DFT results

| Crystal | Space group | Case | Method | Result | measured |
|---|---|---|---|---|---|
| monoclinic InI₃ | P2₁/c | - | r2SCAN+rVV10 | volume 42.9 Å³/atom | - |
| AgAuHgP2 | Cmcm | - | r2SCAN+rVV10 | bulk modulus 75 GPa | - |
| monoclinic Rb₂CuSbSe₄ | P2₁/m | - | r²SCAN | energy of formation -0.71 eV/atom | - |
| triclinic Li₄Cr₂H₁₃ | P1 | - | r²SCAN | density 1.51 g/cm³; energy above competing phases 81 meV/atom; cohesive energy 2.45 eV/atom | - |
| triclinic Eu₂GdGaS₅ | P-1 | - | PBE | volume 24.4 Å³/atom | - |
| Mg4Mn2SiO8 | I4/mmm | - | r2SCAN+U | energy of formation -2.73 eV/atom | - |
| Li2TiO3 | C2/m | - | PBE | volume 9.0 Å³/atom | Li2TiO3 (C2/c): volume 8.86 Å³/atom (diffraction) |
| monoclinic Rb₉Cr₂P₄H₅ | C2/m | - | r2SCAN+rVV10 | energy above competing phases 48 meV/atom | - |
| orthorhombic CsKTe | Pbca | - | HSE06 | calculated band gap 2.81 eV | - |
| orthorhombic K₂SnO₂ | P2₁2₁2₁ | - | HSE06 | calculated least direct gap 3.14 eV; calculated band gap with spin-orbit coupling 3.14 eV; density 3.42 g/cm³; energy above competing phases -14 meV/atom | - |
| Bi₂Ir₂O₇ pyrochlore | - | - | r²SCAN | energy of formation -1.11 eV/atom | - |
| tetragonal MoAu₂Al₇ | I4/mmm | - | r²SCAN | volume 16.9 Å³/atom | - |
| orthorhombic NaVCl₃ | Cmcm | - | r²SCAN | largest atomic moment 2.37 μB; magnetisation 0.00 T; lead of parallel spins over the best other order -162 meV per magnetic atom | - |
| Na3As-type Na₃P | - | - | PBE | volume 23.6 Å³/atom | volume 23.32 Å³/atom (165 K, diffraction) |
| tetragonal CrFeNi₂ | I4/mmm | double counting: fixed, kelvin: 600 | PBEsol+DMFT at 600 K with a fixed double counting | magnetic ions' share of the states at the poorer edge of the gap by DMFT, taken as 0 if there is no gap or a wide band sets it 0.0 % | - |
| orthorhombic SrY₂O₄ | Cmcm | - | r²SCAN | calculated least direct gap 3.73 eV | SrY2O4 (Pnma): band gap 6.1 eV (vacuum-ultraviolet reflectance) |
| hexagonal BaAuP | P-6m2 | - | r²SCAN | net moment 0.00 μB/atom | - |
| FeBe | P63/mmc | - | PBE | energy of formation -0.12 eV/atom | - |
| YGa6 | P4/nbm | - | r²SCAN | net moment 0.00 μB/atom | - |
| Ra2BiTe | C2/m | - | r2SCAN+rVV10 | net moment 0.00 μB/atom | - |
| TaW3C | P4/nmm | no spin | r²SCAN | energy of formation -0.23 eV/atom | - |
| monoclinic SrBiO₂Cl | P2₁/m | spin-paired calculation | r2SCAN+rVV10 | volume 21.5 Å³/atom | - |
| orthorhombic LiPN₂ | Pna2₁ | - | r²SCAN | volume 9.3 Å³/atom | LiPN2 (I-42d): volume 9.31 Å³/atom (diffraction) |
| LiLu2TaO6 | R3 | - | r2SCANh | energy of formation -3.36 eV/atom | - |
| trigonal RbCdIn₂P₃ | P3m1 | - | r²SCAN | density 4.55 g/cm³; energy above competing phases 12 meV/atom; cohesive energy 2.80 eV/atom | - |
| CsLiAu2S2 | Cmme | - | PBEsol | energy of formation -0.73 eV/atom | - |
| hexagonal CaAgP | P6₃/mmc | - | HSE06 | net moment 0.00 μB/atom | - |
| orthorhombic KNiFeF₆ | Pmmm | - | r2SCAN+U fit to orders | magnon bandwidth by the fit to orders 86 meV; Curie-Weiss temperature by the fit to orders -381 K; magnon speed by the fit to orders 18.7 km/s; mean-field Néel temperature by the fit to orders 405 K | - |
| orthorhombic CaYMnGe₂ | Cmcm | - | r²SCAN | volume 21.9 Å³/atom | - |
| tetragonal LaAcAl₂O₆ | I4/mmm | - | r²SCAN | energy of formation -3.60 eV/atom | - |
| orthorhombic Mn₂PtBe₂ | Cmmm | - | r2SCAN+rVV10 | net moment 0.00 μB/atom | - |
| orthorhombic HgMnO₃ | Pnma | - | r2SCAN+U | density 9.40 g/cm³; energy above competing phases 138 meV/atom | - |